Calculated properties

rock-salt VO (space group Fm-3m, cubic); r2SCAN; E_form -2.21 eV per atom; vs expt.: formation enthalpy -432 kJ/mol (face-centred cubic, NaCl type, 298 K)
CsLiSO4 (space group Pnma, orthorhombic); HSEsol; V/N 15.8 Å³ per atom; vs expt.: volume 16.25 Å³/atom (diffraction)
Ba2V2Te2O11 (space group P21/m), on the r2SCAN structure; PBEsol with its own U and V; calculated bandgap energy 3.82 eV
chalcopyrite CdSiAs2; LAK; E_form -0.20 eV per atom; vs expt.: formation enthalpy -74.5 kJ/mol
monoclinic Cu2GeS3, with r2SCAN cell and atomic positions; CAM-B3LYP; calculated smallest direct band-gap energy Eg,dir 3.79 eV; vs expt.: band gap 1.59 eV (exciton photoluminescence)
TiRh (space group P4/mmm, tetragonal); optB88-vdW; net spin moment 0.00 μB per atom
tetragonal FeTe; r2SCAN0 (remark: in its own antiferromagnetic order); net spin moment 0.00 μB per atom
KEuPSe4 (space group P21/m); HSE06; calculated bandgap energy 1.84 eV; vs expt.: band gap 1.88 eV
LaAgSb2 (space group P4/nmm, tetragonal); HSE06+D3; cell length a 4.313 Å; cell length c 10.670 Å; vs expt.: a = 4.391, c = 10.848 Å (tetragonal ZrCuSi2-type, powder XRD)
NaCl-type ThS; SCAN; cell length a 5.707 Å; vs expt.: a = 5.68 Å (rock-salt)
Re4Si7 (space group Cm); r2SCAN+rVV10, corrected for spin-orbit coupling; E_form -0.40 eV per atom
NaInO2 (space group R-3m, rhombohedral), with r2SCAN cell and atomic positions; mBJ; calculated smallest direct band-gap energy Eg,dir 4.31 eV; vs expt.: band gap 3.9 eV (powder)
beta-YF3; HSE06; V/N 12.4 Å³ per atom; vs expt.: volume 11.95 Å³/atom (diffraction)
Cr2N (space group P-31m, trigonal); AM05; net spin moment 0.00 μB per atom
CsErZnTe3 (space group Cmcm, orthorhombic); LDA; cell length a 4.266 Å; b lattice parameter 16.352 Å; cell length c 11.284 Å; vs expt.: a = 4.36, b = 16.706, c = 11.534 Å (153 K, diffraction, on the paper's own axes)
K2Hg3Sn2S8 (space group Aea2, orthorhombic); r2SCAN0; cell length a 19.725 Å; b lattice parameter 9.987 Å; cell length c 8.554 Å; vs expt.: a = 19.563, b = 9.853, c = 8.467 Å (single crystal, single-crystal X-ray diffraction, on the paper's own axes)